Calculated properties

1. hafnium monosulfide (HfS) (space group #216): r2SCAN+rVV10 cell volume per atom 22.4 Å³/atom
2. KNaCu2Se2 (space group #164): DFT (PBEsol) cell volume per atom 21.6 Å³/atom
3. HfZrSn (space group I4mm): DFT-LDA cell volume per atom 21.0 Å³/atom
4. LaAgTe2 (space group #19): DFT (PBEsol) cell volume per atom 31.2 Å³/atom
5. Hf3S2SeTe3 (space group #146): r2SCAN+rVV10 cell volume per atom 27.1 Å³/atom
6. Ti4Mo3Pt (space group #47): r2SCAN meta-GGA cell volume per atom 15.6 Å³/atom
7. B2CS (space group #122): PET-OMAD-S (machine-learned potential) cell volume per atom 8.7 Å³/atom
8. Sc3HfCu2 (space group #123): DFT-LDA cell volume per atom 17.6 Å³/atom
9. LiO8 (space group Cm), at 6 GPa: DFT (PBEsol) cell volume per atom 9.1 Å³/atom
10. Ti2BiSb3 (space group #42): BEEF-vdW cell volume per atom 22.8 Å³/atom
11. BaMgO2 (space group #129), at 12 GPa: DFT (PBEsol) cell volume per atom 13.5 Å³/atom
12. indium(III) antimonide (InSb), uniaxial [110] strain of +1%: r2SCAN meta-GGA cell volume per atom 35.4 Å³/atom; vs lab value: unstrained InSb (F-43m): volume = 33.85 Å³/atom (diffraction)
13. Sr2AgAl (space group #5): MACE-MPA-0 (machine-learned potential) (remark: doubtful: it relaxed to a cell whose proportions differ from the given one's by over 8%) cell volume per atom 33.0 Å³/atom
14. Cu2ZnIn2Se5 (space group Cm): r2SCAN meta-GGA cell volume per atom 24.2 Å³/atom
15. SnSi3 (space group #59), (010) plane strained biaxially by -1.5%: OFR2 cell volume per atom 22.6 Å³/atom
16. BeAlSiP3 (space group #9): optPBE-vdW cell volume per atom 18.3 Å³/atom